AlCl3 (C2/m) was studied in MS2, where its lattice parameter a equals 5.958 Å, its lattice parameter b equals 10.318 Å, its cell length c equals 6.569 Å and its unit-cell angle β equals 106.90 degrees. In the lab, it shows a = 5.914, b = 10.234, c = 6.148 Å (diffraction structure refinement, on the paper's own axes).
Within G0W0 from r2SCAN, Pb7O4(BO3)Br3 (C2/c) (on the r2SCAN structure) is found to have a calculated band gap Eg of 3.34 eV.
cubic magnesium chromite (Fd-3m, No. 227) was studied in BLYP, where its m_spin(Cr) equals 2.37 μ_B. When MgCr2O4 (Fd-3m) is measured, the ordered moment is 2.2 μB (spinel, for Cr).
Within B3LYP, orthorhombic Ba3Cs2O14P4 (P212121, No. 19) is found to have a volume per atom of 18.6 Å3/atom. When it is measured, the volume is 17.60 Å³/atom (296 K, diffraction).
Within PBEsol, cubic holmium nitride (Fm-3m, No. 225) is found to have a volume per atom of 14.0 Å3/atom. Measurements on it find a volume of 14.47 Å³/atom (diffraction).
Within r2SCAN, tetragonal CoZr2 (I4/mcm, No. 140) is found to have a m_spin(Zr) of 0.00 μ_B and a m_spin(Co) of 0.86 μ_B.
cubic magnesium germanide was studied in PBE+D3, where its formation energy from the elements equals -0.28 eV per atom. When Mg2Ge (Fm-3m) is measured, the formation enthalpy is -103 kJ/mol (least negative of the published measurements).
xenotime terbium phosphate was studied in revPBE+D3, under hydrostatic pressure, where its K0 equals 141 GPa.